Calculated properties

Formula	Space group	System	Theory	Remark	VBM depth below vacuum [eV]	lab value
Bi2Sb4Se6Te3	-	two-dimensional (2D) nanosheet	HSE06@PBE	-	5.9	-
GaInO3 (0001)	#148	14.1 Å film	PBE+D4	-	6.1	-
wurtzite CdS (11-20)	-	6.2 Å film	PBEsol	-	6.1	CdS (P63mc): ionisation energy 7.26 eV (photoemission)
InGaSb2	P3m1	(11-20) surface, 8.9 Å film	PW91	-	4.8	-
In3PSb2 (010)	#44	6.7 Å film	HSE06+D3(BJ)	-	5.2	-
ordered Mg0.5Zn0.5O (10-10)	#166	3.5 Å film	PBE	-	5.5	-
ordered In0.75Ga0.25Te (100)	#121	4.1 Å film	LDA	-	5.0	-
MoCoSi	F-43m	(110) surface, 7.8 Å film	r2SCAN	-	4.8	-
TiSnS4	-	slab model of the (110) surface, about 8 Å thick (on the ordered crystal's own axes)	PBEsol	-	6.1	-
monoclinic HfO2 (010)	-	7.8 Å film	SCAN	-	3.9	-
InS	-	two-dimensional (2D) nanosheet	SCAN	-	6.7	-
rock-salt GaN	Fm-3m	(001) surface, 10.7 Å film	r²SCAN+D3(BJ)	-	4.9	GaN (P63mc): ionisation energy 7.5 eV (p-type; sum of electron affinity and band gap)
Sc2AlN3	-	slab model of the (001) surface, about 13 Å thick, with Ga for the outermost Sc	PBE	-	4.8	-
KBrF6 (11-20)	#148	7.6 Å film	PBEsol	-	8.6	-
SnS2	-	two-dimensional (2D) nanosheet	PBE	-	6.8	-
cubic SrF2 (311)	-	8.8 Å film	LDA	-	6.9	SrF2 (Fm-3m): ionisation energy 10.96 eV (printed as work function, counted from valence band top)
In3PAsSb	P3m1	(11-20) surface, 8.7 Å film	PBE	-	4.8	-
Na4SnS4 (001)	#114	6.9 Å film	r2SCAN	-	6.2	-
Bi2TeSSe	-	sheet	PBEsol+D3(BJ)	doubtful	5.9	-
Ge2CO2	#119	two-dimensional (2D) nanosheet, 2 layers	PBE0@PBE	-	8.7	-
InGa2As2Sb (11-20)	#156	8.5 Å film	PBEsol	-	4.7	-
cinnabar-type HgTe (10-10)	-	11.0 Å film	HSE06@PBE	-	5.5	HgTe (F-43m): ionisation energy 5.5 eV (photoelectric threshold)
rock-salt BaS	Fm-3m	(001) surface, 16.1 Å film	PBE+D3(BJ)	-	4.2	BaS (cubic, Fm-3m): ionisation energy 4.9 eV (298 K, photoelectric threshold)
InTe (010)	#12	6.7 Å film	HSE06	doubtful: the step to a band edge, which was taken from another method's bands, may not hold here	5.2	-
β-Si3N4 (0001)	#176	5.8 Å film	SCAN	-	6.5	-
SnGe2Te3 (010)	#8	4.2 Å film	PBEsol	-	4.4	-
Y2Sc3AlN6	C2/m	(010) surface, 9.7 Å film	LDA	-	2.7	-
HfSiO4 (100)	#119	7.5 Å film	HSE06@PBE	-	7.3	-
Rb2PdC2	P-3m1	(11-20) surface, 10.7 Å film	r2SCAN	-	2.3	-
GaSe	-	sheet	HSE06	-	6.2	-
ordered TlCl0.5I0.5	#38	two-dimensional (2D) nanosheet, 1 layer	PBEsol	doubtful	4.9	-
ordered GaTe0.5Se0.5	#156	two-dimensional (2D) nanosheet, 3 layers	HSE06@PBE	doubtful	5.5	-